{"formula": "3C-GaP (110)", "case": "7.7 Å film", "xc": "HSE06@PBE", "VBM depth below vacuum [eV]": 5.80, "measured": "ionisation energy 5.95 eV ((110) face)"}